With DFT (r2SCAN), we obtain for Re substituting for Sn (6-fold site) in Pt2Sn3 (P63/mmc) (16.7% Re) a N(E) within ~0.4 eV of EF of 0.301 states/eV per atom, a spin polarization near EF of 25.85 %, a net magnetic moment of the simulation cell (spin only) of 1.695 μB and a largest local spin magnetic moment μ_spin of 1.725 μB. Calculations on a substitutional Sr impurity at the Zr site (Sr_Zr) in ZrTe (zirconium monotelluride) (P-6m2) (1-in-18 replacement) with DFT (PBEsol) yield a N(E) within ~0.4 eV of EF of 0.434 states/eV per atom. With DFT (r2SCAN), we obtain for Ca2SbAt (R-3m) a calculated largest spacing between adjacent energy levels near the Fermi level of 1.606 eV and a calculated highest occupied to lowest unoccupied eigenvalue gap of 1.606 eV. Calculations on a neutral Pt-on-S antisite (Pt_S) (site 5 of 5) in Pt2Sn2S7Te (Cm) (supercell size: 24 atoms) with hybrid DFT (HSE06) yield a calculated largest spacing between adjacent energy levels near the Fermi level of 1.318 eV and a calculated highest occupied to lowest unoccupied eigenvalue gap of 1.318 eV. With hybrid DFT (HSE06), we obtain for a neutral Nb vacancy defect (Vac_Nb) in Nb-Cr compound Nb2Cr (I4/mmm) (supercell of 27 atoms, under niobium-rich conditions) (remark: doubtful: it includes the strain energy of another functional's geometry) a formation energy E_f of 4.24 eV. Calculations on the GaInAsSb (010) surface (Cm) (10.8 Å thick layer) with r2SCAN+D3(BJ)-ATM yield an E_vac − E_VBM of 4.91 eV. Calculations on the Ca-Ni-Ga compound Ca2Ni2Ga3 (C2/m) with SG4 yield a N(E) within ~0.2 eV of EF of 0.423 states/eV per atom. With PET-OMAD-S (machine-learned potential), we obtain for a substitutional As impurity at the C site (As_C) (site 1 of 3) in Si4C3Ge (Pmn21) (1-in-12 replacement) a substitution energy E_sub of 2.34 eV. With DFT (r2SCAN), we obtain for Ti2V4Pd3 (Fmm2) a volume per atom of 14.6 Å3/atom. In experiments on bulk CdSnO3 (Pnma), the band gap is 3.0 eV (powder). Calculations on the (11-20) face of CdSnO3 (cadmium metastannate) (R3c) (11.1 Å thick layer) with hybrid DFT (HSE06) yield a calculated smallest direct gap of 2.228 eV. With hybrid DFT (HSE06), we obtain for the (100) surface of Rh3GeBi2 (Cmc21) (11.6 Å film) a work function Φ of 4.39 eV. With r2SCAN+D3(BJ)-ATM, we obtain for a substitutional Au impurity at the Nb site (Au_Nb) (site 2 of 2) in monoclinic niobium ditelluride (1-in-9 replacement) (remark: doubtful: it includes the strain energy of another functional's geometry) a substitution energy E_sub of 2.06 eV. Calculations on Hg substituting for Ag (6-fold site) in AgTeO3 (P21/m) (1 in 8) with hybrid DFT (HSE06) yield a calculated largest spacing between adjacent energy levels near the Fermi level of 1.860 eV and a calculated highest occupied to lowest unoccupied eigenvalue gap of 0.000 eV. Calculations on the (001) face of WInO4 (tungsten indium oxide) (P21/c) (8.0 Å thick layer) with DFT (r2SCAN) yield a N(E) within ~0.2 eV of EF of 0.239 states/eV per atom. With DFT (PBEsol), we obtain for the (001) surface of TiNiP (Pnma) (13.7 Å film) a N(E) within ~0.2 eV of EF of 0.881 states/eV per atom. Calculations on the (100) surface of SrSnS2 (Pmn21) (10.4 Å film) with DFT (PBEsol) yield a calculated electronic band gap of 0.55 eV. Experimentally, bulk Li2O (Fm-3m) has an optical gap of 6.6 eV (optical absorption). With GW (G₀W₀@PBEsol), we obtain for the (001) face of Li2O (lithia) (P42/mnm) (9.2 Å thick layer) a calculated electronic band gap of 5.39 eV. With hybrid DFT (HSE06), we obtain for BiCaTeSeBr (C2/m) a calculated electronic band gap of 2.17 eV. With r2SCAN+SOC, we obtain for a neutral Ga vacancy defect (Vac_Ga) in Ga-Al-Bi compound GaAlBi2 (R3m) (pure-element reservoirs, 28-atom supercell) (remark: doubtful: it includes the strain energy of another functional's geometry) a formation energy E_f of 0.87 eV. With hybrid DFT (HSE06), we obtain for the (11-20) surface of HfTiPd4Al2 (P-6m2) (6.3 Å film) (remark: doubtful: it includes the strain energy of another functional's geometry) an E_surf of 1.89 J m⁻². With hybrid DFT (HSE06), we obtain for the Al2GeS (110) surface (I-42d) (5.9 Å thick layer) a calculated electronic band gap of 0.00 eV. With DFT (r2SCAN), we obtain for the TlCaSbCl6 (11-20) surface (P312) (14.0 Å thick layer) an E_vac − E_CBM of 3.49 eV. With r2SCAN+SOC, we obtain for a substitutional Mo impurity at the Au site (Mo_Au) in δ-SnAu (1-in-16 replacement) (remark: doubtful: it includes the strain energy of another functional's geometry) a substitution energy E_sub of 1.72 eV. With MACE-MPA-0+D3(BJ) (machine-learned potential), we obtain for Zn3Cd2S4Se (Imm2) (remark: without LO-TO splitting) a highest phonon wavenumber at q = 0 (without LO–TO splitting) of 314 cm^-1.